Calculated properties

We ran r2SCAN on ferroelectric LiNbO3 in R3c (at 3 GPa) and found that its average volume per atom is 10 Å³/atom. When LiNbO3 (R3c) at ambient pressure is measured, the volume is 10.62 Å³/atom (diffraction).
We ran PET-OMAD-S (machine-learned potential) on ordered Cd₀.₇₅Hg₀.₂₅S₀.₂₅Te₀.₇₅ in R3m, #160 and found that its bulk modulus is 43 GPa.